| compound | symmetry | method | calculated energy gap [eV] | experiment |
|---|---|---|---|---|
| Sr2PCl | R-3m | DD-RSH-CAM with spin-orbit coupling | 2.73 | - |
| FeTe3I2 | Cmcm | HSE | 0.74 | - |
| arsenic(V) chloride | Pmmn, no. 59 | r2SCAN+rVV10 | 1.58 | - |
| ferrous perrhenate | P2_1, no. 4 | r2SCAN+U | 2.13 | - |
| Sc3RuC4 | C2/m | GGA-PBE | 0.00 | - |
| Zr2BrCl3 | Pnma, no. 62 | HSEsol | 0.73 | - |
| LaNa3Sb2 | Pmn2_1, no. 31 | HSE | 1.30 | - |
| KCr2F6 | P21/c | HSE | 2.98 | - |
| Li3PS4 | Pmn21 | HSE | 3.95 | - |
| cadmium dihydroxide | Fdd2, no. 43 | HSE | 3.21 | Cd(OH)2 (P-3m1): band gap = 4.45 eV (nanostructure, 40 nm, optical absorption) |
| FeSeS | P2_1/c, no. 14 | r²SCAN | 1.04 | - |
| yttrium diselenide | P2_1/c, no. 14 | HSE | 0.54 | - |